DFT results

potassium ytterbium tungsten oxide KYbW2O8 (C2/c) / r2SCAN+rVV10, corrected for spin-orbit coupling / heat of formation -2.7 eV atom⁻¹
ZrCl4 (P2/c) / DFT-LDA / cell parameter a 6.144 angstrom / unit cell dimension b 7.147 angstrom / c lattice constant 6.074 angstrom / β 109.17 degrees; vs expt.: a = 6.361, b = 7.407, c = 6.256 Å (X-ray diffraction, on the paper's own axes)